DFT results

## Hf2FeCaCs2F14 (Amm2)
r²SCAN+U results
volumetric mass density: 5.09 g/cm³
ΔE vs. competing phases: 13 meV/atom

## ScCsF4 (P4/mmm)
r²SCAN results
modulus of rigidity: 21 GPa
Young modulus: 54 GPa

## Ca3Li (P4/mmm)
r²SCAN results
net spin moment: 0.00 Bohr magnetons per atom

## MnMg2H7 (P42nm)
r²SCAN results
E_form: -0.22 eV atom⁻¹

## SnGe2As3 (C2/m)
optB86b-vdW results
cell volume per atom: 25.3 Å³ per atom

## sodium yttrium sulfide (NaYS2) (R-3m)
GGA-PBE results
cell volume per atom: 23.0 Å³ per atom
expt.: volume 22.49 Å³/atom (302 K, diffraction)

## CoLiKS2 (P21/c), element: Co
r²SCAN+U (U by linear response) results
energy gap at the r²SCAN+U level with its own on-site U and no intersite V: 3.40 eV

## In2W3Hf3 (P4/mmm)
r²SCAN results
net spin moment: 0.00 Bohr magnetons per atom